{"formula": "AuNa2As", "sg": "Cmcm, No. 63", "xc": "r²SCAN+rVV10", "theoretical density [g/cm³]": 6.01, "energy above the convex hull of competing phases [meV atom⁻¹]": -76, "energy of cohesion [eV/atom]": 2.84}
{"formula": "FeCu4LiO8", "sg": "P2/m, No. 10", "xc": "r2SCAN", "theoretical density [g/cm³]": 4.56, "energy above the convex hull of competing phases [meV atom⁻¹]": 116, "energy of cohesion [eV/atom]": 4.07}
{"formula": "CdNiTe", "sg": "F-43m", "xc": "r2SCAN", "G [GPa]": 31, "Young's modulus of elasticity [GPa]": 84}
{"formula": "europium oxychloride", "sg": "R-3m, No. 166", "xc": "r2SCAN", "maximum local magnetic moment [μ_B]": 5.97, "J_s [T]": 1.11, "energy gain of the FM state over the most stable alternative spin configuration [meV per magnetic atom]": 0.0}
{"formula": "AgTiP2O8", "sg": "C2/m, No. 12", "xc": "r2SCAN", "theoretical density [g/cm³]": 3.90, "energy above the convex hull of competing phases [meV atom⁻¹]": 45, "energy of cohesion [eV/atom]": 5.34}
{"formula": "BeNaBO3", "sg": "P21/c, No. 14", "xc": "r²SCAN+rVV10", "G [GPa]": 46, "Young's modulus of elasticity [GPa]": 113}
{"formula": "RbLuMg3Se5", "sg": "P63mc", "xc": "r2SCAN", "cell volume per atom [Å3/atom]": 28}
{"formula": "ScCrH4", "sg": "P4/mmm", "xc": "r2SCAN", "formation energy per atom [eV/atom]": -0.4}
{"formula": "InAc2Se4Br", "sg": "Pbam, No. 55", "xc": "r²SCAN+rVV10", "formation energy per atom [eV/atom]": -1.9}
{"formula": "LaLiRb2Br6", "sg": "Fm-3m, No. 225", "xc": "HSE06", "calculated bandgap [eV]": 5.3}
{"formula": "MnSrAs2", "sg": "P21/m, No. 11", "xc": "r2SCAN", "cell volume per atom [Å3/atom]": 23}
{"formula": "lithium triborate", "sg": "Pna21, No. 33", "xc": "G0W0@r²SCAN, before the exciton", "calculated QP gap E_g (G₀W₀, no e–h interaction) [eV]": 11.40}
{"formula": "PdLaSb", "sg": "P63/mmc, No. 194", "xc": "HSE06", "calculated bandgap [eV]": 0.0}
{"formula": "monoclinic arsenic selenide", "xc": "r²SCAN+D4", "cell volume per atom [Å3/atom]": 27, "experiment": "volume = 25.93 Å³/atom (diffraction)"}
{"formula": "YNi5", "sg": "P6/mmm", "xc": "r²SCAN+rVV10", "theoretical density [g/cm³]": 8.08, "energy above the convex hull of competing phases [meV atom⁻¹]": -33, "energy of cohesion [eV/atom]": 5.10, "D(E_F) [per eV per atom]": 0.71, "experiment": "density = 7.76 g/cm³ (CaCu5 type, X-ray density from lattice constants)"}
{"formula": "hexagonal rubidium manganese trichloride", "sg": "P63/mmc, No. 194", "xc": "r²SCAN+rVV10", "calculated smallest direct band-gap energy E_g,dir [eV]": 3.59}